First-principles data

Within DFT (r2SCAN), alpha-LaC2 is found to have a B0 of 97 GPa. Measurements on it find a bulk modulus of 76.3 GPa (tetragonal CaC2-type, 300 K, synchrotron powder XRD in diamond anvil cell).
Within hybrid DFT (HSE06), Sr2ZnMoO6 (space group I4/m) is found to have a theoretical smallest valence-to-conduction band separation at the same k-point of 3.79 eV and a theoretical Eg (with SOC) of 3.64 eV. In the lab, it shows a band gap of 2.7 eV (powder, diffuse reflectance).
Ba2CdSe3 (space group Pnma) was studied in r2SCAN+rVV10 for the defects, against the other code's G0W0 band edges, where its p-type doping limit above the G0W0 VBM equals 0.40 eV and its n-type Fermi-level limit below the G₀W₀ conduction band edge equals 0.08 eV.
Interstitial Si in Hf3Zn3N (space group Fd-3m) was studied in DFT (r2SCAN), where its lattice volume expansion due to a single silicon interstitial equals 21.6 Å3 and its total magnetic moment of the cell with one extra Si atom relative to the pristine cell equals 0.00 Bohr magnetons.